PET-MAD-S 1.6 (machine-learned potential) gives trigonal Ga$_{3}$NPSb [P3m1] a Hill-averaged shear modulus G$_{H}$ of 30.65 GPa, a Hill-averaged Young's modulus of 81.22 GPa, a C11 of 108.3 GPa, a C12 of 62.05 GPa, a C13 of 48.96 GPa and a C33 of 166.1 GPa.
LDA predicts that tetragonal Pb$_{2}$CoZnS$_{4}$ [P4/mmm] (remark: doubtful) has a net magnetic moment μ of 0.20 μB per atom.
r²SCAN gives orthorhombic Sc$_{3}$AlGaN$_{5}$ [Imm2] (ε$_{biax}$ = +2.25% in the (010) plane, all other strains zero) (remark: without LO-TO splitting) a highest phonon wavenumber at q = 0 (without LO–TO splitting) of 653 cm-1.
PBE predicts that Bi2FeScO6 [R3] (on the lattice of Bi2FeAlO6) (remark: doubtful) has a net magnetic moment μ of 0.27 μB per atom.
PBE predicts that monoclinic SiGe$_{3}$O$_{8}$ [C2] ((010) in-plane biaxial strain of -2.4%) has an elastic strain energy of 3.001 meV atom⁻¹ and a ⟨σ$_{∥}$⟩ (tension positive) of -1.132 GPa.
PBEsol gives cubic MnCoPb [F-43m] a net magnetic moment μ of 1.14 μB per atom.
PBE gives rhombohedral YInN$_{2}$ [R-3m] a volume per atom of 13.8 Å³/atom.
PBEsol+D3 gives Al2PBr [R3m] a hole effective mass m$_{h}$* harmonically averaged over directions of 0.354 m₀.
r²SCAN gives tetragonal NaPb$_{3}$ [P4/mmm] ((110) in-plane biaxial strain of -2.25%) (remark: doubtful) an average DOS within approximately ±0.2 eV of the Fermi level of 0.479 states/eV per atom, a mean Fermi speed of 5.965 10⁵ m/s and an elastic strain energy of 3.164 meV atom⁻¹.
rev-vdW-DF2 gives tetragonal SnCuO$_{2}$ [P4/nmm] a volume per atom of 16.3 Å³/atom.
SevenNet-l3i5+D3(BJ) (machine-learned potential) gives YInGa2O6 [P-3m1] a Hill-averaged shear modulus G$_{H}$ of 69.08 GPa, a Hill-averaged Young's modulus of 182.1 GPa, a C11 of 239.7 GPa, a C12 of 124.6 GPa, a C13 of 131.3 GPa and a C33 of 244.9 GPa.
PBEsol gives hexagonal AgIn [P-6m2] (+2% uniaxial deformation along [11-20], cell otherwise fixed) a mean nearest-neighbour distance of 2.923 Å, a minimum first-shell distance around In of 2.923 Å and a first-shell In bond distance (max.) of 3.255 Å.
PBEsol predicts that monoclinic LuScAl$_{2}$O$_{6}$ [P2$_{1}$/c] (remark: without LO-TO splitting) has a highest phonon wavenumber at q = 0 (without LO–TO splitting) of 800 cm-1.
HSEsol predicts that tetragonal BaPbSn$_{2}$O$_{6}$ [P4/mmm] has a calculated smallest direct gap of 3.412 eV.
In the lab, unstrained Cu4O3 (I41/amd) shows a volume of 12.09 Å³/atom (diffraction). PET-OMat-S (machine-learned potential) predicts that tetragonal Cu$_{4}$O$_{3}$ [I4$_{1}$/amd] ((001) in-plane biaxial strain of -3%) has a volume per atom of 11.9 Å³/atom.
PBEsol predicts that monoclinic Al$_{4}$AsSb$_{2}$P [Pm] has a hole effective mass m$_{h}$* harmonically averaged over directions of 0.209 m₀.